1. GaAl4N5 in R3m: HSE heat of formation -1.3 eV per atom
2. NaOCN in R3m: rev-vdW-DF2 heat of formation -1.0 eV per atom [expt.: formation enthalpy = -405 kJ/mol (298.15 K, critically evaluated thermochemical data)]
3. In4GeP4F24Cl2 in C2: r2SCAN+rVV10 heat of formation -2.5 eV per atom
4. Y2In2Te3Se in R3m: r²SCAN heat of formation -1.2 eV per atom
5. WBa3O6 in I4/m: r2SCAN+U heat of formation -2.9 eV per atom
6. Co2MgB2 in I4/mmm: r²SCAN heat of formation -0.2 eV per atom
7. TiN2 in I4/mmm: r²SCAN heat of formation -1.2 eV per atom
8. Ni4Th3Ge4 in Immm: r²SCAN heat of formation -0.8 eV per atom
9. LiNi3O4 in Pm-3m: r2SCAN+U heat of formation -1.3 eV per atom
10. Ti2GeC MAX phase in P63/mmc: r²SCAN heat of formation -0.9 eV per atom
11. Lu2PSe in I41/amd: r2SCAN+rVV10 heat of formation -1.9 eV per atom
12. Zr3S2 in P63/mmc: r²SCAN heat of formation -1.5 eV per atom